Simulation summary

NaCl-type potassium bromide, at 2 GPa / PBE+D3 / me*: 0.37 m_e; vs experiment: KBr (rock salt, Fm-3m) at ambient pressure: electron mass = 0.71 m_e (polaron mass)
geikielite (magnesium titanium trioxide) / LDA / calculated smallest valence-to-conduction band gap at the same k-point: 3.576 eV; vs experiment: band gap = 3.7 eV (geikielite)
Al₂AsPO₈ (space group I4̄, #82), +1.2% biaxial strain in the (001) plane / PET-MAD-S 1.6 (machine-learned potential) / V/N: 16.2 Å³/atom
InAlSe₃ (space group P6₃/mmc, #194) / r2SCAN (remark: doubtful: the gap is so narrow that the bands may be crossed or inverted) / calculated smallest valence-to-conduction band gap at the same k-point: 0.130 eV
ZnCd3S4 (space group P-43m) / HSE06 / calculated VBM–CBM gap: 2.29 eV
NiTiCl6 (space group R3), +3% biaxial strain in the (0001) plane / revPBE / largest local magnetic moment (spin contribution): 1.437 μ_B
VAlO₃ (space group R3̄, #148) / r2SCAN / mean density of states in a window of roughly ±0.2 eV centred on EF: 0.182 states/eV per atom / spin polarization near the Fermi level: 100 % / largest local magnetic moment (spin contribution): 1.843 μ_B
LiCoF₄ (space group P2₁/c, #14), -2% uniaxial strain along [100] / PBE (remark: not the ground state) / largest local magnetic moment (spin contribution): 2.939 μ_B / strain energy per atom: 0.751 meV/atom / axial stress under uniaxial loading (tensile positive): -1.115 GPa; vs experiment: LiCoF4 (P21/c): ordered moment = 3.62 μB (for Co, at 2 K, by neutron diffraction, on a powder)
WMoTe4 (space group P21/m), +2.25% shear strain between [100] and [010] / optB88-vdW / mean density of states in a window of roughly ±0.4 eV centred on EF: 0.328 states/eV per atom
GaAlO₃ (space group Pm3̄m, #221) / r2SCAN / V/N: 9.5 Å³/atom
ordered AlP₀.₂₅As₀.₇₅ (space group Cm, #8), on the lattice of Ga4PAs3 / PBE / orientationally averaged effective hole mass (harmonic average): 0.251 m_e
MgSnO₂ (space group P2₁/m, #11) / r2SCAN / calculated VBM–CBM gap: 2.03 eV
ordered In₀.₈₇₅Al₀.₁₂₅As (space group Pmm2, #25), +4.5% biaxial strain in the (001) plane / WC / V/N: 28.9 Å³/atom
tetragonal potassium hexabromotellurate(IV) / HSE06@PBE / calculated VBM–CBM gap: 2.87 eV; vs experiment: K2TeBr6 (P21/c): optical gap = 2.17 eV (optical)
valentinite (antimony sesquioxide), +1% biaxial strain in the (010) plane, other dimensions held / PBEsol / calculated VBM–CBM gap: 2.05 eV; vs experiment: unstrained Sb2O3 (orthorhombic, Pccn): optical gap = 3.3 eV
ZrPtS₄ (space group P2/m, #10), +2% uniaxial strain along [001] / PBE+D3(BJ) (remark: doubtful) / mean clamped-ion dielectric constant: 13.79 / isotropically averaged refractive index n(λ → ∞): 3.713